Computed values

At the DFT (PBEsol) level, WB2 (R-3m) shows a ΔEf of -0.39 eV per atom.
According to PET-OMat-S (machine-learned potential), SnGe4Si7 (Cm) has a volume per atom of 22.6 Å^3/atom.
According to DFT (PBEsol), NbCo2 (P63/mmc) (uniaxial strain ∥ [0001]: -0.5%) has a near-Fermi-level density of states (DOS, window half-width ≈ 0.4 eV) of 1.449 states/eV per atom, a DOS spin polarization near EF of -6.30 %, a largest on-site spin moment of 0.618 Bohr magnetons, a strain energy of 0.242 meV/atom and a uniaxial stress (tension positive) of -1.717 GPa.
According to r2SCAN meta-GGA, LaAu2ZnGe (P4/nmm) (remark: doubtful) has a near-Fermi-level density of states (DOS, window half-width ≈ 0.2 eV) of 0.507 states/eV per atom.
When MgTiO3 (R-3) is measured, the band gap is 3.7 eV (298 K). At the HSE06 hybrid DFT level, orthorhombic perovskite MgTiO3 (Pnma) shows a theoretical Eg^dir of 3.957 eV.
At the r2SCAN meta-GGA level, ordered Mg0.25Hg0.75S (R3m) shows a theoretical Eg^dir of 0.348 eV.
According to DFT (PBEsol), Bi2TeO6 (Cmce) has an effective mass of electrons of 0.45 mₑ.
Experiment gives unstrained AgAlS2 (I-42d) a band gap of 3.13 eV (single crystal, room-temperature gap). At the DD-RSH-CAM level, chalcopyrite silver aluminum sulfide ([110]–[001] shear strain: +4.5%) (remark: doubtful: differences from other cells or methods may come from unequal k-meshes, smearings or other settings) shows a theoretical Eg^dir of 3.649 eV.
According to WC, WAgCoCu (F-43m) (remark: doubtful) has a near-Fermi-level density of states (DOS, window half-width ≈ 0.2 eV) of 0.956 states/eV per atom and a largest on-site spin moment of 0.703 Bohr magnetons.
At the mTASK level, InAl11O17 (P63/mmc) shows a theoretical Eg^dir of 5.758 eV.
According to r2SCAN+D3(BJ), Al2Se3S2 (Cm) (uniaxial strain ∥ [010]: +1%) has an effective mass of electrons of 0.65 mₑ.
At the r2SCAN meta-GGA level, Sc2VPO8 (Amm2) shows an effective mass of electrons of 1.97 mₑ.
At the DFT (PBEsol) level, ordered Hg0.4Zn0.6Te (I-4m2) ((001) biaxial strain, ε = -3%) shows a strain energy of 10.15 meV/atom and an average in-plane normal stress (+ tensile, − compressive) of -1.733 GPa.
As measured, unstrained ZnS (phase not stated) has a hole mass of 0.58 m_e (300 K, zincblende and wurtzite not distinguished). According to DFT (PBEsol), 10H-ZnS (P63mc) (+0.75% shear strain between [11-20] and [1-100]) has a hole effective mass (harmonic mean over directions) of 0.390 mₑ, a strain energy of 0.107 meV/atom and a τ_shear of 0.264 GPa.
At the EAM (force field) level, PdNi5 (P-62m) (remark: without LO-TO splitting) shows a highest optical phonon frequency at Γ of 284 cm⁻¹.
According to DFT (PBEsol), Fe2Pd3 (Cmcm) (spins up-up-down-down) has an avg. NN distance rNN of 2.628 Å.